Simulation summary

NaZnCO3F (space group P-6m2), at 6 GPa
functional: GW (G0W0 from PBE)
theoretical smallest direct gap: 4.951 eV

aluminium nitride (space group Fm-3m)
functional: GW (G0W0 from PBE)
theoretical smallest direct gap: 7.158 eV
lab value: AlN (F-43m): smallest direct gap = 5.93 eV (film, spectroscopic ellipsometry)

ordered In0.25Ga0.25Al0.5P (space group Pm), ε_[010] = -1.5%, uniaxial
functional: HSE06@PBE
theoretical smallest direct gap: 2.293 eV

Sr2HfSnO6 (space group Fm-3m)
functional: HSE
theoretical smallest direct gap: 5.432 eV

ordered Ba0.5Sr0.5TiO3 (space group Fm-3m), under biaxial strain of +1.5% in the (001) plane
functional: HSE
theoretical smallest direct gap: 3.103 eV
lab value: Ba0.5Sr0.5TiO3 (alloy, Pm-3m): smallest direct gap = 3.96 eV (film, optical transmittance)

CdSn5O6 (space group P4mm)
functional: BLYP
theoretical smallest direct gap: 1.066 eV

GaAl2As2P (space group P3m1)
functional: HSE06+D3(BJ)
theoretical smallest direct gap: 2.277 eV

LaYAl2O6 (space group R32)
functional: GGA-PBE
theoretical smallest direct gap: 4.588 eV